DFT results

Calculations on CO2 (Pbcn, #60) with mBEEF (remark: doubtful: it includes the strain energy of another functional's geometry) yield a structural energy difference relative to the Pa-3 form of 14.55 meV/atom.

Experimentally, unstrained WB (β, orthorhombic Bf CrB-type, Cmcm) has a band gap of 0 eV (metallic, no gap). Calculations on CrB-type WB (-1.6% uniaxial strain along [010]) with BEEF-vdW yield a theoretical band gap E_g of 0.0 eV.

With PET-OMAD-S (machine-learned potential), we obtain for Li2ZnGeSe4 (Pmn21) (remark: without LO-TO splitting) a maximum zone-center phonon frequency (no LO-TO splitting) of 376 cm-1.

With PET-OMAD-S (machine-learned potential), we obtain for ZrTa3Pt2Ge4 (P1) (P1 order with 44% unlike pairs) a ΔH_f of -0.5 eV atom⁻¹.

Calculations on In3AsS3 (Cm, #8) with r2SCAN yield an effective mass of electrons of 0.14 m₀.

With PBEsol, we obtain for VWCN (P3m1, #156) (+1.6% uniaxial strain along [1-100], other dimensions held) a density of states within about 0.2 eV of the Fermi energy of 0.559 states/eV per atom, a strain energy per atom of 4.118 meV/atom and a longitudinal stress in uniaxial tension (+) or compression (−) of 8.536 GPa.

Calculations on AuIn2 (Pnma, #62) with PBEsol yield a density of states within about 0.4 eV of the Fermi energy of 0.380 states/eV per atom.

In the lab, C18H12N6NiS4 (P-1) at ambient pressure shows a volume of 12.39 Å³/atom (15 K, diffraction). Calculations on C18H12N6NiS4 (P-1, #2) (at 2 GPa) with LDA yield a mean atomic volume of 10 Å3/atom.